[LDA] orthorhombic Ni3B (trinickel boride) (space group No. 62), at 12 GPa: density of states within about 0.4 eV of the Fermi level = 0.778 states/eV per atom
[PBE] monoclinic ReMo3O12 (space group No. 6): density of states within about 0.4 eV of the Fermi level = 0.112 states/eV per atom
[r2SCAN] In3Cu5O4 (space group Cm), at 5 GPa (remark: doubtful): density of states within about 0.4 eV of the Fermi level = 0.167 states/eV per atom
[optB86b-vdW] CuAl5 (space group P-3m1), -4.5% uniaxial strain along [0001], other dimensions held: density of states within about 0.4 eV of the Fermi level = 0.347 states/eV per atom, energy relative to the unstrained cell = 13.85 meV/atom, uniaxial stress, positive in tension = -5.969 GPa
[PBE] tetragonal Zr2MoN3 (space group No. 139): density of states within about 0.4 eV of the Fermi level = 0.472 states/eV per atom, highest zone-centre vibration of the computed cell = 596.2 cm⁻¹
[PBEsol] orthorhombic TaW2Co8Ni (space group No. 25): density of states within about 0.4 eV of the Fermi level = 0.834 states/eV per atom, largest spin moment on one atom = 0.000 μB
[LDA] rocksalt cupric oxide: density of states within about 0.4 eV of the Fermi level = 0.683 states/eV per atom, highest zone-centre vibration of the computed cell = 414.8 cm⁻¹
[optB88-vdW] monoclinic WReSe4 (space group No. 11), at 6 GPa: density of states within about 0.4 eV of the Fermi level = 0.319 states/eV per atom
[r2SCAN] rhombohedral Li8VO6 (space group No. 148) (remark: doubtful: the average over energy may be far from the value at the Fermi level itself, and can even change the other way): density of states within about 0.4 eV of the Fermi level = 0.191 states/eV per atom
[SCAN] orthorhombic RuNi5Cu2Al8 (space group No. 65): density of states within about 0.4 eV of the Fermi level = 0.361 states/eV per atom
[rSCAN] orthorhombic MnCoSi (space group No. 62): density of states within about 0.4 eV of the Fermi level = 0.412 states/eV per atom, spin polarisation near the Fermi level = -34.65 %, largest spin moment on one atom = 3.105 μB; vs measured: ordered moment = 2.2 μB (powder, for Mn, neutron diffraction)
[LAK] monoclinic GeSi8C3 (space group No. 8), [001] axis strained uniaxially by +2%: density of states within about 0.4 eV of the Fermi level = 0.102 states/eV per atom